* Mo2Fe3Si (P63/mmc): DFT-r2SCAN calculated band gap 0.00 eV
* K3I2Br (P-3m1, No. 164): DFT-HSE06 calculated band gap 4.86 eV
* GaAl2N3 (Cmc21, No. 36): G0W0 with spin-orbit coupling calculated band gap 5.36 eV; vs expt.: GaAl2N3 (alloy, P63mc): band gap 4.87 eV (film, optical transmittance and reflectance)
* K3V3O8 (P-3m1, No. 164): r2SCAN+U D_calc 3.25 g/cc, formation energy with respect to competing phases -18 meV atom⁻¹
* ZrTiAs (I4/mmm): DFT-r2SCAN heat of formation -1.10 eV/atom
* InAl2N3 (Cmc21, No. 36): DFT-HSE06 heat of formation -0.91 eV/atom
* NiCd (Fd-3m, No. 227): PBEsol+DMFT at 600 K with a fixed double counting, paramagnetic calculated paramagnetic-phase band gap from dynamical mean-field theory 0.0 eV, DMFT mass enhancement 1/Z 1.59, γ per formula unit (DMFT) 6.7 mJ/(mol K²), largest equal-time local moment along one axis in DMFT 0.97 μB, largest screened local moment along one axis from paramagnetic DMFT 0.19 μB
* defect chalcopyrite HgGa2Se4: r2SCAN+rVV10 shear modulus 21 GPa, modulus of elasticity 55 GPa
* Ga2AlAsSe3 (Cm, No. 8): the RPA on formation and cohesion (on r2SCAN's orbitals) RPA formation energy -0.74 eV/atom, cohesive energy E_coh from ACFDT-RPA 3.40 eV/atom
* perovskite NaMgH3: DFT-r2SCAN magnetization M 0.00 μB/atom
* Sr3Ni2Cu4P6 (Immm, No. 71): DFT-r2SCAN V/N 16.8 Å³ per atom
* Pb2O3 (P21/c): r2SCAN+rVV10 V/N 15.3 Å³ per atom; vs expt.: volume 15.28 Å³/atom (diffraction)
* HfVMo (Imma, No. 74), (010)-oriented surface: DFT-r2SCAN E_surf 2.69 J/m2
* Zn2VO4 (Imma, No. 74): r2SCAN+U D_calc 5.52 g/cc, formation energy with respect to competing phases 20 meV atom⁻¹; vs expt.: Zn2VO4 (Fd-3m): density 5200 kg/m³
* Ge2Sb2Se5 (P-3m1, No. 164): r2SCAN+rVV10 V/N 24.9 Å³ per atom
* M-LiTa3O8: DFT-r2SCAN V/N 11.5 Å³ per atom; vs expt.: volume 11.41 Å³/atom (diffraction)